First-principles data

Q: What does vdW-DF-cx give for monoclinic barium carbonate (#11) (at 12 GPa)?
A: The volume is 11.5 Å³/atom.
In experiments on BaCO3 (Pnma) at ambient pressure, the volume is 15.23 Å³/atom (diffraction).

Q: What does SevenNet-0 (machine-learned potential) give for MgHgO2 (R-3m) (+1.2% uniaxial strain along [0001])?
A: The energy relative to the unstrained cell is 2.307 meV/atom and the uniaxial stress, positive in tension is 4.481 GPa.

Q: What does M06-SX give for Be3Hg5S6Se2 (#156)?
A: The calculated smallest direct gap is 0.454 eV.

Task: estimate the r2SCAN result for BaAlGaPo4 (#23) (remark: without LO-TO splitting).
Answer: top optical phonon 289 cm-1

Task: estimate the PET-OMat-S (machine-learned potential) result for MoAu2Cu (#123).
Answer: bulk modulus 162 GPa

Q: What does HSE06 give for ZrFe5O3 (#157) (at the lattice parameters of ZrTi5O3)?
A: The net moment is 1.77 μB/atom.

Task: estimate the PBEsol+DMFT result for WSnMo2S8 (#187).
Answer: largest lasting moment of a d shell in the paramagnet 0.000 μB and largest instantaneous moment of a d shell 1.738 μB

Q: What does HSE06 give for SnPbGe2 (#26)?
A: The density of states within about 0.2 eV of the Fermi level is 0.040 states/eV per atom.